## SnMg2S3 (P3m1, no. 156)
HSE06 results
calculated E_gap: 1.6 eV

## SnZnSSe (P3m1), +3% biaxial strain in the (0001) plane
r²SCAN+rVV10 results
CBM effective mass: 0.15 m_0

## Sr2AgBi (Fm-3m)
N12 results
compression modulus: 32 GPa

## TiW5Ge2 (P-4m2, no. 115), at a pressure of 12 GPa
PBEsol results
mean atomic volume: 14 Å^3/atom

## VPdCoNi (Pmmm, no. 47)
RPA@PBEsol results
remark: doubtful: it includes the strain energy of another functional's geometry
formation energy from the elements: -0.1 eV/atom

## Ti2RuNi2Ga5 (P4/mmm, no. 123)
r2SCAN results
density: 8.002 g/cm³
average nearest-neighbor distance: 2.588 Å
a-axis lattice constant: 2.907 Å
c lattice constant: 16.27 Å
average distance from the Ga site to its first coordination shell: 2.738 Å

## chalcopyrite CdSiAs2 (I-42d)
HSE06 results
CBM effective mass: 0.08 m_0

## HfV2Te4 (Cm, no. 8)
r2SCAN results
formation energy from the elements: -0.8 eV/atom

## CaNiO2 (Pmmn), at 2 GPa
HSEsol results
calculated E_gap: 3.4 eV

## BaCaBi (P4/nmm, no. 129), in the BaCaSb lattice
PBEsol+D3(BJ) results
density of states N(E) averaged over approximately EF ± 0.2 eV: 1.544 states/eV per atom
c11: 49.27 GPa
c12: 32.17 GPa
c13: 27.19 GPa
c33: 74.99 GPa
c44: -25.96 GPa

## Tl3ErV2O8 (P-3m1, no. 164)
PBEsol results
compression modulus: 54 GPa

## La2Zn3Ag5 (C2, no. 5)
PBEsol results
formation energy from the elements: -0.2 eV/atom

## Ba2MgN6Si6O6 (R-3, no. 148)
HSE06 results
formation energy from the elements: -1.9 eV/atom

## molybdenum diselenide (MoSe2) (P-6m2, no. 187), at a pressure of 4 GPa
SOGGA11 results
CBM effective mass: 0.53 m_0
expt.: MoSe2 (P63/mmc): electron mass = 0.8 m_e (monolayer)

## Ag2Li2MoO4 (C2/m, no. 12)
r2SCAN results
density of states N(E) averaged over approximately EF ± 0.2 eV: 0.116 states/eV per atom

## NiNb (Pm-3m, no. 221)
RPA@r²SCAN results
remark: doubtful: it includes the strain energy of another functional's geometry
formation energy from the elements: 0.0 eV/atom
expt.: Nb6.5Ni6.5 (alloy, R-3m): formation enthalpy = -293.8 kJ/mol (calorimetry)

## SrB2S4 (R-3), +1% biaxial strain in the (0001) plane
r2SCAN results
calculated E_gap: 3.3 eV

## Ta2WCo5 (Pmmm, no. 47), at a pressure of 8 GPa
r2SCAN results
mean atomic volume: 12 Å^3/atom

## Au3NbS3Se (R3m), on the lattice of Ag3NbS3Se
PBEsol results
compression modulus: 34 GPa

## MnFePdNi (Pmmm, no. 47)
PET-OMat-S (machine-learned potential) results
mean atomic volume: 13 Å^3/atom

## EuHCl (P4/nmm), -1% uniaxial strain along [110]
r2SCAN results
mean atomic volume: 19 Å^3/atom

## MnAl2Ge (Cmcm, no. 63), under biaxial strain of +3% in the (010) plane, other dimensions fixed
PBEsol results
magnetic moment per atom: 0.1 μ_B/atom

## MnMoAs2 (Pmn21, no. 31), magnetic configuration: parallel
HSE06 results
calculated E_gap: 0.0 eV

## Sn2TeSe6 (P-31m)
TASK results
CBM effective mass: 0.47 m_0